First-principles data

| Formula | Symmetry | Case | Theory | Remark | Result | lab value |
|---|---|---|---|---|---|---|
| magnesium boron nitride | #123 | - | HSE06 | - | theoretical smallest direct gap 1.583 eV | - |
| Zn4SnSiO8 | I-4 | - | HLE17 | - | electron effective mass 0.36 m_e | - |
| CaIrB | P-6m2 | - | HISS | - | density of states within about 0.2 eV of the Fermi level 0.304 states/eV per atom; mean Fermi velocity 6.392 10⁵ m/s | - |
| RuC₂ | #71 | - | PBEsol | - | bulk modulus 297 GPa | - |
| Mg₃TiPd₄ | #123 | - | BLYP | doubtful | density of states within about 0.2 eV of the Fermi level 0.607 states/eV per atom | - |
| calcium hexafluorotitanate | #225 | -1% strain applied along the [110] axis | r2SCAN | - | volume 17.5 Å³/atom | unstrained CaTiF6 (R-3m): volume = 16.99 Å³/atom (diffraction) |
| Sr₂Li₂HfSe₅ | #12 | -1% biaxial strain parallel to (001) | PBEsol | - | energy relative to the unstrained cell 1.419 meV/atom; mean in-plane stress, positive in tension -0.971 GPa | - |
| CdHg₂SeTe₂ | #156 | - | PBEsol | doubtful: two programs disagree under PBEsol | mean lattice thermal conductivity at 300 K 1.343 W/(m K); lattice thermal conductivity across the c axis at 300 K 1.368 W/(m K); lattice thermal conductivity along the c axis at 300 K 1.292 W/(m K); mean lattice thermal conductivity at 300 K with a single isotope of each element 1.348 W/(m K) | - |
| kesterite-type Cu₂ZnGeTe₄ | - | -2% strain applied along the [100] axis | PBEsol | - | energy relative to the unstrained cell 1.355 meV/atom; uniaxial stress, positive in tension -0.827 GPa | - |
| ZnAsTe | Pmn21 | on the lattice of CoAsTe | r2SCAN | - | mean distance to the nearest neighbour 2.374 Å; mean distance from the Zn site to its 6 nearest neighbours 2.501 Å | - |
| NbTiSi | #139 | lattice parameters set to HfTiSi values | HSE06 | - | density of states within about 0.2 eV of the Fermi level 0.529 states/eV per atom | - |
| LaAu₂ZnAl₂ | #164 | lattice parameters set to LaAu₂ZnGa₂ values | r2SCAN | - | density of states within about 0.2 eV of the Fermi level 0.475 states/eV per atom; Drude plasma energy (mean over directions) 5.093 eV; Drude plasma energy (in the basal plane) 5.685 eV; Drude plasma energy (along c) 3.632 eV; resistivity times mean free path, ρλ (mean over directions) 12.82 10⁻¹⁶ Ω m²; resistivity times mean free path, ρλ (in the basal plane) 10.82 10⁻¹⁶ Ω m² | - |